With GGA-PBE, we obtain for the point defect Al_Ir (site 1 of 2) in WIr3O8 in Immm (sublattice concentration 1/6) a near-Fermi-level density of states (DOS, window half-width ≈ 0.4 eV) of 0.433 states/eV per atom.

With GGA-PBE, we obtain for the point defect Vac_Nb[0] in NbTi3Si4 in Pmmm (32-atom host supercell) a near-Fermi-level density of states (DOS, window half-width ≈ 0.4 eV) of 0.648 states/eV per atom.

Calculations on Ag3Cu3Sn2 in Pm with optB88-vdW yield a near-Fermi-level density of states (DOS, window half-width ≈ 0.4 eV) of 0.236 states/eV per atom.

With r2SCAN meta-GGA, we obtain for CsMn2P2 in I4/mmm (remark: doubtful: the run may have ended in a false, metastable or unconverged electronic or spin state) a near-Fermi-level density of states (DOS, window half-width ≈ 0.4 eV) of 0.556 states/eV per atom, a spin polarization around the Fermi energy of -39.53 % and a largest local spin magnetic moment μ_spin of 2.031 μB. In experiments on it, the ordered moment is 2.94 μB (for Mn, 3.5 K, neutron powder diffraction).

Calculations on the point defect Vac_N[0] (next to 2 Hf and 4 Zr) in HfZr2N3 in P21/m (24-atom host supercell) with GGA-PBEsol yield a near-Fermi-level density of states (DOS, window half-width ≈ 0.4 eV) of 0.342 states/eV per atom.

Calculations on the point defect Mo_Ti in C15 TiCo2 in Fd-3m (sublattice concentration 1/8) with rSCAN yield a near-Fermi-level density of states (DOS, window half-width ≈ 0.4 eV) of 1.044 states/eV per atom, a spin polarization around the Fermi energy of -26.74 % and a largest local spin magnetic moment μ_spin of 1.382 μB.

Calculations on the point defect Vac_Si[0] in fluorite-type CoSi2 in Fm-3m (24-atom host supercell) with PW91 yield a near-Fermi-level density of states (DOS, window half-width ≈ 0.4 eV) of 0.458 states/eV per atom.

Calculations on ordered CoAl0.5Ga0.5 in P4/mmm with DFT-LDA yield a near-Fermi-level density of states (DOS, window half-width ≈ 0.4 eV) of 0.480 states/eV per atom and an excess enthalpy over a mechanical mixture of Pm-3m CoGa and Pm-3m CoAl of -4.069 meV per atom.

Calculations on the point defect Ti_Zr in ZrBr3 in P63/mcm (doped with 25% titanium) with DFT-LDA yield a near-Fermi-level density of states (DOS, window half-width ≈ 0.4 eV) of 0.355 states/eV per atom and a spin polarization around the Fermi energy of 32.74 %.

With GGA-PBEsol, we obtain for the point defect O_N in TaMoN in P4/nmm (sublattice concentration 1/8) a near-Fermi-level density of states (DOS, window half-width ≈ 0.4 eV) of 0.292 states/eV per atom.

With r2SCAN meta-GGA, we obtain for ordered Ta0.5Nb1.5VN3 in P3m1 a near-Fermi-level density of states (DOS, window half-width ≈ 0.4 eV) of 0.143 states/eV per atom.

Calculations on TiNbO4 in I-4m2 with GGA-PBEsol (remark: doubtful) yield a near-Fermi-level density of states (DOS, window half-width ≈ 0.4 eV) of 0.502 states/eV per atom, a spin polarization around the Fermi energy of 42.78 % and a largest local spin magnetic moment μ_spin of 0.406 μB.

With r2SCAN meta-GGA, we obtain for TiW7 in P2/m a near-Fermi-level density of states (DOS, window half-width ≈ 0.4 eV) of 0.460 states/eV per atom.

Calculations on a neutral C interstitial in Re2C in P63/mmc (24-atom cell) with GGA-PBEsol yield a near-Fermi-level density of states (DOS, window half-width ≈ 0.4 eV) of 0.314 states/eV per atom.

Calculations on SnGeSi in P-3m1 with GGA-PBEsol (remark: doubtful) yield a near-Fermi-level density of states (DOS, window half-width ≈ 0.4 eV) of 0.092 states/eV per atom.

Calculations on FeCuIr4Se8 in F-43m with DFT-LDA (remark: not the ground state) yield a near-Fermi-level density of states (DOS, window half-width ≈ 0.4 eV) of 0.504 states/eV per atom, a spin polarization around the Fermi energy of -19.35 % and a largest local spin magnetic moment μ_spin of 3.239 μB.

Calculations on N substituting for O (5-fold site) in Sr2HfRuO6 in C2/m (8.33% N) with r2SCAN meta-GGA yield a near-Fermi-level density of states (DOS, window half-width ≈ 0.4 eV) of 0.181 states/eV per atom, a spin polarization around the Fermi energy of -74.77 %, a cell spin magnetic moment of 5.001 μB and a largest local spin magnetic moment μ_spin of 1.664 μB.

Calculations on ZrTe2 in P-3m1 ((0001) biaxial strain, ε∥ = -0.75%) with DFT-LDA yield a near-Fermi-level density of states (DOS, window half-width ≈ 0.4 eV) of 0.350 states/eV per atom.

With rVV10, we obtain for an isolated sheet of GeMoO3 (remark: doubtful) a near-Fermi-level density of states (DOS, window half-width ≈ 0.4 eV) of 0.457 states/eV per atom.

With TPSS, we obtain for the point defect W_Re in Re2RuB2 in P4/mbm (doped with 25% tungsten) a near-Fermi-level density of states (DOS, window half-width ≈ 0.4 eV) of 0.530 states/eV per atom.

With GGA-PBE, we obtain for the point defect Ta_Zr in Hf2ZrBC2 in P3m1 (sublattice concentration 1/4) a near-Fermi-level density of states (DOS, window half-width ≈ 0.4 eV) of 0.245 states/eV per atom.

With revPBE, we obtain for Nb2CN in P-3m1 a near-Fermi-level density of states (DOS, window half-width ≈ 0.4 eV) of 0.403 states/eV per atom.

With TPSS, we obtain for the point defect Hf_Na in NaAlGe in P4/nmm (doped with 25% hafnium) a near-Fermi-level density of states (DOS, window half-width ≈ 0.4 eV) of 0.438 states/eV per atom.

With r2SCAN meta-GGA, we obtain for the point defect I_Te (next to 1 Te) in BaThTe4 in C2/m (sublattice concentration 1/24) a near-Fermi-level density of states (DOS, window half-width ≈ 0.4 eV) of 0.108 states/eV per atom.

Calculations on spinel Fe2GaO4 with rSCAN yield a near-Fermi-level density of states (DOS, window half-width ≈ 0.4 eV) of 0.376 states/eV per atom, a spin polarization around the Fermi energy of -100 % and a largest local spin magnetic moment μ_spin of 3.919 μB.

With LAK, we obtain for Al substituting for Ge in Ti2CGe MAX phase in P63/mmc (25% Al) a near-Fermi-level density of states (DOS, window half-width ≈ 0.4 eV) of 0.372 states/eV per atom.

Calculations on a neutral Sn-on-Te antisite in SnCdSeTe in R3m (28-atom cell) with r2SCAN+SOC yield a near-Fermi-level density of states (DOS, window half-width ≈ 0.4 eV) of 0.201 states/eV per atom.

With WC, we obtain for the point defect Al_Si (next to 4 Si) in Si3C in P-4m2 (doped with 8.33% aluminum) a near-Fermi-level density of states (DOS, window half-width ≈ 0.4 eV) of 0.202 states/eV per atom.

Calculations on Zn substituting for Al (next to 8 Al, 2 Nb and 2 Ta) in TaNbAl6 in C2/m (1 in 18) with DFT-LDA yield a near-Fermi-level density of states (DOS, window half-width ≈ 0.4 eV) of 0.204 states/eV per atom.

With GGA-PBE, we obtain for SiC in P63/mmc a near-Fermi-level density of states (DOS, window half-width ≈ 0.4 eV) of 0.097 states/eV per atom.

Calculations on the point defect Ge_Si[0] (site 5 of 7) in Ge2Si7C in Cm (30-atom host supercell) with GFN1-xTB (tight binding) yield a near-Fermi-level density of states (DOS, window half-width ≈ 0.4 eV) of 0.152 states/eV per atom.

Calculations on the point defect Ge_Si[0] (3-fold site) in Si2CGe in P3m1 (36-atom host supercell) with GFN1-xTB (tight binding) yield a near-Fermi-level density of states (DOS, window half-width ≈ 0.4 eV) of 0.157 states/eV per atom.